First-principles data

Compound, Space group, Theory, Result, lab value
C14H14Cl2Sn, C2/c, HSE06, calculated lowest direct bandgap 3.89 eV; calculated Eg (with SOC) 3.74 eV; calculated minimum vertical band gap in the presence of SOC 3.90 eV, -
Ag2PbCuBr6, P1, HSE06, calculated lowest direct bandgap 0.86 eV, -
Pb5Se6Sr, "C2/m, #12", r2SCAN+rVV10, calculated lowest direct bandgap 1.15 eV; calculated Eg (with SOC) 0.64 eV, -
fluorite zirconium(IV) oxide, -, HSE06, calculated lowest direct bandgap 5.38 eV; calculated Eg (with SOC) 4.98 eV, "band gap 5.8 eV (cubic fluorite, indirect); ZrO2 (monoclinic, P21/c): smallest direct gap 5.3 eV (electron energy loss spectroscopy)"
Li6N4Ru, "P4_2/nmc, #137", HSE06, calculated lowest direct bandgap 1.48 eV, -
CaO3Pd, "P6_322, #182", HSE06, calculated lowest direct bandgap 3.56 eV; calculated Eg (with SOC) 3.40 eV, -
MoSe4Te4W3, "P3m1, #156", r2SCAN+rVV10, calculated lowest direct bandgap 0.35 eV; calculated Eg (with SOC) 0.17 eV, -
Al2CoLa3O9, "P-3m1, #164", HSE06, calculated lowest direct bandgap 4.40 eV; calculated Eg (with SOC) 4.37 eV, -